First-principles data

| Formula | Symmetry | Case | experimental value | Method | Volume [Å³/atom] |
|---|---|---|---|---|---|
| Mg3BN3 | P4/mmm | +1% biaxial strain in the (001) plane | unstrained Mg3BN3 (P63/mmc): volume = 12.46 Å³/atom (diffraction) | LDA | 10.5 |
| NaAuF6 | R-3m | at 1.5 GPa | - | PBEsol | 13.2 |